PBEsol predicts that the (112̄0) LaLuO₃ surface (space group P3m1) (5.6 Å thick film) has an ionization potential of 4.00 eV. rev-vdW-DF2 predicts that a sheet of β-GaSe (space group P63/mmc) (1 layer) has an ionization potential of 6.02 eV. As measured, GaSe (P-6m2) has an ionisation energy of 5.4 eV (ultraviolet photoemission in ultrahigh vacuum). PBEsol predicts that the (112̄0) Li₄NCl surface (space group R3̄m) (7.2 Å thick film) has an ionization potential of 3.50 eV. PBE+D3(BJ) predicts that a freestanding sheet of Zr₂N₂ClBr (space group R3m) (3-layer slab) (remark: doubtful) has an ionization potential of 6.58 eV. HSE06@PBE gives a freestanding sheet of CaFCl (space group P3m1) (thickness 1 layer) (remark: doubtful) an ionization potential of 7.15 eV. HSE06@PBE gives the (11-20) surface of MgCdSTe (space group P3m1) (8.6 Å film) an ionization potential of 6.34 eV. HSE06 gives a freestanding sheet of ZrSnSeS₃ (remark: doubtful) an ionization potential of 6.29 eV. r2SCAN gives the (0001) surface of Rh2O3 (space group R-3c) (9.2 Å film) an ionization potential of 5.13 eV. HSE06@PBE predicts that a freestanding sheet of WSSe (space group P3̄m1) (4-layer slab) has an ionization potential of 4.62 eV. LAK predicts that a sheet of Cd2AsBr (space group R3m) (1 layer) (remark: doubtful) has an ionization potential of 4.42 eV. PBE+D3(BJ) predicts that a sheet of Bi2Te3 (space group R-3m) (3 layers) has an ionization potential of 4.92 eV. As measured, Bi2Te3 (R-3m) has an ionisation energy of 5.3 eV (photoemission threshold). HSE06 predicts that a freestanding sheet of CuAlI₄ (space group C2/m) (3-layer slab) has an ionization potential of 5.64 eV. r2SCAN predicts that the (100) SiGe surface (space group Iba2) (H-passivated thin film, t = 13.5 Å) has an ionization potential of 4.25 eV. HSE06@PBE predicts that a freestanding sheet of tetradymite-type Bi₂Se₂Te (2-layer slab) has an ionization potential of 5.89 eV. PBE gives the (010) SnS surface (space group Pnma) (6.0 Å thick film) an ionization potential of 5.02 eV. In experiments on SnS (Pnma), the ionisation energy is 4.71 eV (single crystal, 300 K, XPS). r2SCAN+rVV10 predicts that a freestanding sheet of CaCdI₄ (space group P2/m) (2-layer slab) has an ionization potential of 6.83 eV.